First-principles data

compound & space group & case & experiment & functional & result \\
\hline
K4BeP2 & R-3m & - & volume = 32.36 Å³/atom (diffraction) & PBEsol+D3(BJ) & mean atomic volume 29.4 Å³ per atom \\
Ba4BiTe2Br & I4/mmm & - & - & HSE06 & a-axis lattice constant 7.020 Å; cell parameter along the c axis 14.15 Å; ρ_calc 5.207 g/cm³; average nearest-neighbour interatomic distance 3.480 Å; mean interatomic distance between barium and its 6 nearest neighbouring atoms 3.520 Å \\
LiBeZrAu & F-43m & - & - & PBEsol & wavenumber of the lowest-lying optical phonon at the Brillouin zone centre (negative if imaginary) 187.4 cm^-1; Δn (ne − no) 0.000 \\
SbI3Br2Cl6 & P-1 & at 1.5 GPa & - & HSE06+D3(BJ) & calculated direct band gap 2.091 eV \\
Ca2PdO4 & Cmmm & - & - & HSE06 & me* 1.24 m0 \\
lithium gallium sulfide & I-42d & - & LiGaS2 (orthorhombic Pna21): band gap = 4.15 eV (single crystal, optical absorption) & evGW@r2SCAN & calculated direct band gap 5.392 eV \\
SnSi3 & R3m & - & - & GFN1-xTB (tight binding) & mean atomic volume 24.1 Å³ per atom \\
InGa2BN4 & R3m & - & - & r²SCAN & calculated direct band gap 1.251 eV \\
PtIrGe2 & Pmc2_1 & - & - & HSE06 & enthalpy of formation -0.59 eV/atom \\
Mg2Pb3S3Se2 & R-3m & - & - & MACE-MPA-0 (machine-learned potential) & mean atomic volume 24.6 Å³ per atom \\
BaZn3 & P4/mmm & - & - & PET-OMat-S (machine-learned potential) & mean atomic volume 23.7 Å³ per atom \\
AlBP2 & R3m & external pressure of 4 GPa & - & PBEsol & wavenumber of the lowest-lying optical phonon at the Brillouin zone centre (negative if imaginary) 120.3 cm^-1; lattice thermal conductivity (κxx + κyy + κzz)/3 at 300 K 70.18 W/(m K); lattice thermal conductivity perpendicular to the c axis at 300 K 73.40 W/(m K); κL,c(300 K) 63.75 W/(m K); Tr(κL)/3 at 300 K with zero isotopic mass variance 71.25 W/(m K) \\
ZnNiSb & F-43m & - & - & r2SCAN+rVV10 & DOS within ~0.2 eV of EF 0.354 states/eV per atom; avg. Fermi velocity vF 8.996 10⁵ m/s \\
B3N2As & P3m1 & - & - & PET-OMAD-S (machine-learned potential) & mean atomic volume 8.2 Å³ per atom \\
YAgSeS & P3m1 & m/n superlattice, m = 1, n = 1 & - & RPA@r2SCAN & enthalpy of formation -1.49 eV/atom \\
CuAu-ordered GaAlN2 & - & - & - & PET-OMAD-S (machine-learned potential) & lattice thermal conductivity (κxx + κyy + κzz)/3 at 300 K 129.9 W/(m K); lattice thermal conductivity perpendicular to the c axis at 300 K 144.2 W/(m K); κL,c(300 K) 101.2 W/(m K); Tr(κL)/3 at 300 K with zero isotopic mass variance 138.6 W/(m K) \\